Q: What does r2SCAN meta-GGA give for sodium lanthanum sulfide (Fd-3m)?
A: The ΔEf is -2.13 eV atom⁻¹.

Task: estimate the r²SCAN+rVV10 result for cesium trifluoride (R-3m).
Answer: ΔEf -1.64 eV atom⁻¹

Task: estimate the r2SCAN meta-GGA result for SrCa2Pt (Cmcm).
Answer: ΔEf -0.60 eV atom⁻¹

Q: What does r2SCAN meta-GGA give for Ba2PtH4 (I4/mmm)?
A: The ΔEf is -0.63 eV atom⁻¹.

Q: What does r²SCAN+rVV10 give for CsNaTe (P4/nmm)?
A: The ΔEf is -1.24 eV atom⁻¹.

Task: estimate the r2SCAN meta-GGA result for Tl4SrS3 (I4/mcm).
Answer: ΔEf -0.86 eV atom⁻¹

Task: estimate the r2SCAN meta-GGA result for Sr3Pb5TeBr14 (Imm2).
Answer: ΔEf -1.51 eV atom⁻¹

Q: What does rev-vdW-DF2 give for Sr2BiAlO6 (R-3)?
A: The ΔEf is -2.44 eV atom⁻¹.

Q: What does r2SCAN meta-GGA give for ThBeBH (P3m1)?
A: The ΔEf is -0.36 eV atom⁻¹.

Task: estimate the r2SCAN meta-GGA result for SrLu2Pd3 (P4/mmm).
Answer: ΔEf -0.83 eV atom⁻¹

Q: What does r2SCAN meta-GGA give for LaAlMoO6 (P312)?
A: The ΔEf is -2.94 eV atom⁻¹.

Q: What does r2SCAN meta-GGA give for rock-salt ScP (Fm-3m)?
A: The ΔEf is -1.69 eV atom⁻¹.
In experiments on ScP (Fm-3m), the formation enthalpy is -343 kJ/mol (298 K, Knudsen effusion at 1767-2209 K).

Q: What does r2SCAN meta-GGA give for RbSrI3 (Pnma)?
A: The ΔEf is -1.88 eV atom⁻¹.

Q: What does DFT (PBEsol) give for K4Au6S5 (P-62c)?
A: The ΔEf is -0.61 eV atom⁻¹.

Task: estimate the r2SCAN meta-GGA result for Sm3Ga5SiO14 (P3).
Answer: ΔEf -2.79 eV atom⁻¹

Task: estimate the r2SCAN meta-GGA result for LiCuP (P4/nmm).
Answer: ΔEf -0.46 eV atom⁻¹

Q: What does r2SCAN meta-GGA give for YZn3 (Pnma)?
A: The ΔEf is -0.41 eV atom⁻¹.
Experimentally, it has a formation enthalpy of -158.2 kJ/mol (powder, 298 K, zinc vapour pressure by dew point).

Task: estimate the r2SCAN meta-GGA result for BaMo2P2 (I4/mmm).
Answer: ΔEf -0.78 eV atom⁻¹

Q: What does r2SCAN meta-GGA give for RhIrCuGe (F-43m)?
A: The ΔEf is -0.25 eV atom⁻¹.

Q: What does r²SCAN+U give for LaFeO4 (I41/amd)?
A: The ΔEf is -2.17 eV atom⁻¹.

Task: estimate the r²SCAN+rVV10 result for Sn2P2Se6 (Pc).
Answer: ΔEf -0.30 eV atom⁻¹

Q: What does HSE06 hybrid DFT give for RbInP2Se6 (P312)?
A: The ΔEf is -0.53 eV atom⁻¹.

Task: estimate the HSE06+D3 result for claudetite (As2O3) (P21/c).
Answer: ΔEf -1.19 eV atom⁻¹
Measurements on it find a formation enthalpy of -313 kcal/mol for As4O6 (monoclinic, 298 K).

Q: What does r²SCAN+rVV10 give for KSbTe2 (R-3m)?
A: The ΔEf is -0.61 eV atom⁻¹.

Task: estimate the r2SCAN meta-GGA result for TlCu4Se3 (P4/mmm).
Answer: ΔEf -0.24 eV atom⁻¹

Task: estimate the r2SCAN meta-GGA result for La3CdO (Pm-3m).
Answer: ΔEf -1.43 eV atom⁻¹

Q: What does r2SCAN meta-GGA give for Th2Zr3Si4 (P21/c)?
A: The ΔEf is -0.91 eV atom⁻¹.

Q: What does r²SCAN+rVV10 give for Li2ScIn (Fm-3m)?
A: The ΔEf is -0.32 eV atom⁻¹.

Q: What does optB86b-vdW give for BiInS3 (R3m)?
A: The ΔEf is -0.46 eV atom⁻¹.

Task: estimate the DFT (PBE) result for Ta3W2NiSi3 (Amm2).
Answer: ΔEf -0.49 eV atom⁻¹

Task: estimate the r2SCAN meta-GGA result for Ba2BiSbO6 (R-3).
Answer: ΔEf -2.24 eV atom⁻¹

Q: What does r2SCAN meta-GGA give for LiCdScF6 (P-31c)?
A: The ΔEf is -3.41 eV atom⁻¹.